Calculated properties

[LDA] rhombohedral ordered TlO3Br0.5Cl0.5 [R3m]: hole effective mass (harmonic mean over directions) = 1.511 m₀
[r2SCAN50] rhombohedral mercury zinc sulfide HgZn2S3 [R3m]: calculated energy gap = 4.41 eV
[r2SCAN] monoclinic intermetallic Zr2CoNi [P21/m], (001)-plane biaxial strain: -0.5% (remark: without LO-TO splitting): highest-frequency Γ mode without LO–TO splitting = 222 cm-1
[OFR2] Y3N [R-3c]: DOS near E_F (about ±0.2 eV) = 1.173 states/eV per atom
[HSE06] cubic IrPTe [P213]: calculated lowest direct band-gap energy E_dir = 2.279 eV, hole effective mass (harmonic mean over directions) = 0.310 m₀, G_Hill = 119.7 GPa, isotropic Young's modulus in the Voigt–Reuss–Hill (VRH) scheme = 293.1 GPa, second-order elastic constant C11 = 385.6 GPa, second-order elastic constant C12 = 73.55 GPa
[HSE06] monoclinic ordered Cd0.5Zn0.5Se0.25Te0.75 [Cm]: calculated energy gap = 1.48 eV
[PBEsol] monoclinic radium lanthanum bismuth oxide Ra2LaBiO6 [C2/m]: G_Hill = 42.03 GPa, isotropic Young's modulus in the Voigt–Reuss–Hill (VRH) scheme = 112.2 GPa, ν_H = 0.335, polycrystalline P-wave velocity = 4.438 km s⁻¹, shear sound speed (polycrystalline) = 2.208 km s⁻¹
[r2SCAN] orthorhombic ordered Sr0.25Ca0.75Te0.5S0.5 [Cmmm]: volume per atom = 29.2 Å³/atom
[PBEsol] Ti8Mo2NiPt [I4/mmm]: DOS near E_F (about ±0.4 eV) = 1.279 states/eV per atom
[HSE06] orthorhombic manganese(II) metasilicate [Pmma], using the CuSiO3 cell parameters: largest atomic spin magnetic moment = 4.288 Bohr magnetons
[HSE06] orthorhombic lanthanum gallium carbide La2Ga3C [Imm2]: min. optical phonon freq. at Γ (imag. as negative) = -87.77 cm-1
[optB86b-vdW] tetragonal cadmium platinum arsenide CdPt5As [P4/mmm]: volume per atom = 16.5 Å³/atom
[PBEsol] tetragonal ordered Sc0.25Ga0.5Al0.25N [I-4]: enthalpy of formation = -1.02 eV per atom
[PBEsol] tetragonal calcium tetrafluoroberyllate [I41/a] (remark: without LO-TO splitting): highest-frequency Γ mode without LO–TO splitting = 769 cm-1
[PET-OMat-S (machine-learned potential)] InAl4P5 [R3m]: min. optical phonon freq. at Γ (imag. as negative) = 52.53 cm-1
[AM05] ZrVSn [I4/mmm]: calculated energy gap = 0.00 eV
[PBEsol] tetragonal intermetallic PtLi2In [P4/mmm]: room-temperature resistivity = 12.4 micro-ohm cm
[r2SCAN] B2 rhodium aluminide, uniaxial [110] strain of +2%, laterally clamped: DOS near E_F (about ±0.2 eV) = 0.286 states/eV per atom, mean Fermi velocity ⟨v_F⟩ = 5.544 10⁵ m/s, elastic strain energy = 5.831 meV per atom, stress along the uniaxial loading direction (positive for tension) = 6.878 GPa
[HISS] tetragonal intermetallic Y3RuZn2 [P4/mmm]: min. optical phonon freq. at Γ (imag. as negative) = 82.49 cm-1
[LDA] trigonal rubidium yttrium tin bromide RbYSnBr6 [P312] (remark: doubtful: it includes the strain energy of another functional's geometry): enthalpy of formation = -1.76 eV per atom
[LDA] ZrTi2Te6 [P-31m]: enthalpy of formation = -0.78 eV per atom
[PBEsol+SOC] tetragonal cobalt aluminum germanide Co4Al3Ge [P4/mmm], (001) biaxial strain, ε_∥ = -3%, ε_⊥ = 0: total magnetic moment per atom = 0.13 μB per atom
[HSE06] orthorhombic Zr5NbC2N4 [Amm2]: calculated energy gap = 0.00 eV
[MACE-MPA-0 (machine-learned potential)] rhombohedral Cs3PS3 [R3m] (remark: without LO-TO splitting): highest-frequency Γ mode without LO–TO splitting = 435 cm-1
[PBEsol] triclinic Cu2TlAlOSe3 [P1]: volume per atom = 20.0 Å³/atom
[r2SCAN+rVV10] Sb4BNAs4 [I-4]: DOS near E_F (about ±0.2 eV) = 0.033 states/eV per atom
[HISS] tetragonal intermetallic SrY2Ag2Au [I4mm]: volume per atom = 25.7 Å³/atom
[r2SCAN] rhombohedral sodium bismuth tantalum oxide NaBi2TaO6 [R3], (10-10)-plane biaxial strain: -3%: min. optical phonon freq. at Γ (imag. as negative) = 75.48 cm-1, average high-frequency dielectric constant = 5.131, orientationally averaged refractive index in the long-wavelength limit = 2.265
[WC] tetragonal boron monophosphide [P42/mnm]: calculated lowest direct band-gap energy E_dir = 1.235 eV; vs measured: BP (F-43m): smallest direct gap 4.25 eV (film, photo- and electroreflectance)
[r2SCAN] tetragonal silver nickel aluminum oxide AgNi2AlO4 [I-42m], (110)-plane biaxial strain: +2.4%: min. optical phonon freq. at Γ (imag. as negative) = 60.82 cm-1
[PBEsol+D3(BJ)-ATM] rhombohedral potassium rubidium yttrium iodide KRb2YI6 [R-3] (remark: doubtful: it relaxed to a cell whose proportions differ from the given one's by over 8%): enthalpy of formation = -1.80 eV per atom
[PBEsol] iridium, (111)-plane biaxial strain: +1.6%: phonon-limited basal-plane resistivity at 300 K = 4.955 micro-ohm cm, phonon-induced electrical resistivity in the c direction at 300 K = 5.043 micro-ohm cm, electron-phonon interaction constant lambda = 0.434, electron mean free path at 300 K = 8.049 nm; vs measured: unstrained Ir (Fm-3m): resistivity 5.26 μΩ cm (300 K, electrical conductivity), resistivity 4.7 μΩ cm (polycrystal, 273 K, handbook value), electron–phonon coupling constant 0.34 (by McMillan's formula)